Simulation summary

r2SCAN+U+rVV10 gives the (11-20) surface of CsMnI3 (P63/mmc) (ending in half a plane of CsMnI over 2 I, from the bulk band edges) an electron affinity χ of 2.26 eV.
CCSD(T) embedded in RPA+ gives H interstitial migration in BN (zinc-blende, charge state +1) (remark: this method missed its lab check) a three-dimensional diffusion barrier of 0.39 eV.
HSE06 gives the wurtzite CdSe (11-20) surface (top layer CdSe, then CdSe, from the bulk band edges) an electron affinity χ of 4.65 eV. In experiments on CdSe (P63mc), the electron affinity is 4.95 eV (approximate value).
r2SCAN+rVV10 with HSE06 band edges gives a Si-for-B substitution (Si(B)) in monoclinic BiSnBS4 (P21) a number of unpaired electrons (q = +1) of 0.00, a number of unpaired electrons (q = 0) of 1 and a number of unpaired electrons (q = -1) of 0.00.
r2SCAN gives the orthorhombic CaMgB14 (010) surface (Imma) (top layer CaMg, then B, from the bulk band edges) an IP of 3.73 eV.
r2SCAN+rVV10 gives rock salt LaSe (Fm-3m) an atomic volume of 28.1 Å3/atom. Experiment gives it a volume of 27.60 Å³/atom (diffraction).
r2SCAN predicts that a neutral La-site vacancy (V(La)) in tetragonal LaCu4GeP2 (P4/nmm) (La-rich) has a formation energy before relaxation of 3.85 eV and a Δμ_tot of 0.0 Bohr magnetons.
r2SCAN+rVV10 with HSE06 band edges gives a F-for-Se substitution (F(Se)) in rhombohedral Bi2Se2S (R3m) (site 3a at 0 0 0.39) a (0/+) CTL above the VBM of 1.11 eV and a donor ionization energy (0/+) of 0.00 eV.